Computed values

DFT-r2SCAN run on TiCo7 (space group Fm-3m) finished: volume = 11 Å³/atom
r2SCAN+rVV10 run on ZnHfCl6 (space group No. 163) finished: volume = 25 Å³/atom
r2SCAN+U run on ilmenite-type NiMnO3 finished: density = 5.67 g/cm³, energy above competing phases = -43 meV/atom
r2SCAN+rVV10 run on K2Th2Se5 (space group Cmce) finished: net moment = 0.0 μB/atom
a search for hops corrected in HSE06 (with a learned potential, which alone relaxed some or all structures) run on alpha-PbO2-type MgF2 (remark: here with no correction for the supercell's size) finished: migration barrier for F by vacancies along the easiest path, by HSE06 = 0.758 eV
DFT-r2SCAN run on CoGaAl (space group No. 62) finished: net moment = 0.0 μB/atom
DFT-r2SCAN run on CsMo3O9 (space group C2/m) finished: volume = 16 Å³/atom; vs experimental value: volume 15.06 Å³/atom (diffraction)
DFT-r2SCAN run on Fe6Ga (space group No. 166), (10-14) slab finished: work function = 4.1 eV
r2SCANh run on TbBiV2O8 (space group No. 119) finished: energy of formation = -2.7 eV/atom
r2SCAN+rVV10 run on TlBO3 (space group R-3c), (10-14) surface finished: semilocal electron affinity = 5.95 eV, semilocal ionisation energy = 7.18 eV
DFT-r2SCAN run on SrPt2As2 (space group No. 14), (10-1) slab finished: work function = 4.1 eV
HSE06 with spin-orbit coupling where it matters, at 300 K run on La6WO12 (space group R-3) finished: density-of-states mass of the electrons in HSE06 = 17.28 mₑ